Simulation summary

crystal, space group, case, observed, theory, result
2H-CuYO2, "P6_3/mmc, no. 194", "P_Cu, site fraction 1/8", -, LDA, total magnetization of the cell 2 μB; highest spin magnetic moment among all atomic sites 1.198 μB
chalcopyrite ZnSiAs2, I-42d, "Sn substituting for Si, 1 in 8", undoped ZnSiAs2 (I-42d): band gap = 1.7 eV, B1WC, computed maximum bandgap in the neighbourhood of the Fermi energy 1.779 eV; computed energy gap between occupied and unoccupied states 1.779 eV